Computed values

Ti2CN (C2/m, no. 12) (uniaxial [100] strain of +1.5%) was studied in CHGNet 0.3.0 (machine-learned potential), where its atomic volume equals 9.9 Å³ per atom.

BiNiO3 (Imma) was studied in LDA+SOC, where its DOS within ~0.2 eV of E_F equals 0.528 states/eV per atom and its maximum atom-resolved spin moment equals 0.005 Bohr magnetons. Experiment gives BiNiO3 (P-1) an ordered moment of 1.76 μB (for Ni, 5 K, neutron powder diffraction).

Within TM, CrAu3 (Pm-3m, no. 221) is found to have a DOS within ~0.2 eV of E_F of 0.462 states/eV per atom, an average electron speed at the Fermi level of 5.054 10⁵ m/s, a spin polarisation near the Fermi level of 3.24 % and a maximum atom-resolved spin moment of 3.789 Bohr magnetons.

Within GGA-PBEsol, Cd3Zn2Se3Te2 (Cm) (-0.75% uniaxial strain along [100]) is found to have a directional harmonic mean hole mass ⟨1/m_h*⟩⁻¹ of 0.409 m₀, a total energy per atom referenced to zero strain of 0.326 meV/atom and a uniaxial tensile stress (negative in compression) of -0.447 GPa.

Within r2SCAN meta-GGA, Pb2Sn2SeS3 (I4/mmm, no. 139) is found to have an atomic volume of 26.4 Å³ per atom.

SiS (Cmc21, no. 36) (uniaxial [100] strain of +2.25%) was studied in PBEsol+D3(BJ), where its calculated band gap equals 0.00 eV.

Cr3WB4 (Pc, no. 7) (biaxially strained by +2.4% in the (001) plane) was studied in r2SCAN meta-GGA, where its DOS within ~0.4 eV of E_F equals 0.570 states/eV per atom, its total energy per atom referenced to zero strain equals 20.37 meV/atom and its average in-plane normal stress (+ tensile, − compressive) equals 14.81 GPa.

Within GLLB-SC, C5H4Br2OS2 (C2/c) (at 4 GPa) is found to have a directional harmonic mean hole mass ⟨1/m_h*⟩⁻¹ of 0.799 m₀.